- ordered W0.25Mo0.75Te2 (#187), +3% uniaxial strain along [1-100], other dimensions held: rVV10 (remark: doubtful) CBM effective mass 0.87 m_e
- A15 V3Si (Pm-3n), at 12 GPa: PET-OMat-S (machine-learned potential) average volume per atom 12.2 Å^3/atom [experimental value: V3Si (Pm-3n) at ambient pressure: volume = 13.24 Å³/atom (diffraction)]
- Hf2S (P63/mmc): SevenNet-l3i5 (machine-learned potential) average volume per atom 19.5 Å^3/atom
- Ta1 W1 (#166): MS2 electronic density of states near the Fermi level (within about 0.2 eV) 1.085 states/eV per atom, Fermi-surface average of vF 5.002 10⁵ m/s
- Ge3 W5 (#193), +2.25% biaxial strain in the (0001) plane: rev-vdW-DF2 electronic density of states near the Fermi level (within about 0.4 eV) 0.716 states/eV per atom
- As5 B4 Ga1 (#44), at 0.5 GPa: PET-OMAD-S (machine-learned potential) average volume per atom 15.0 Å^3/atom
- Li1 Mg1 Sn1 (#194): PET-OMAD-S (machine-learned potential) (remark: without LO-TO splitting) highest phonon wavenumber at q = 0 (without LO–TO splitting) 295 cm-1
- BiCr2FeO6 (R3): PBE+U max. atomic spin moment ms 4.240 μB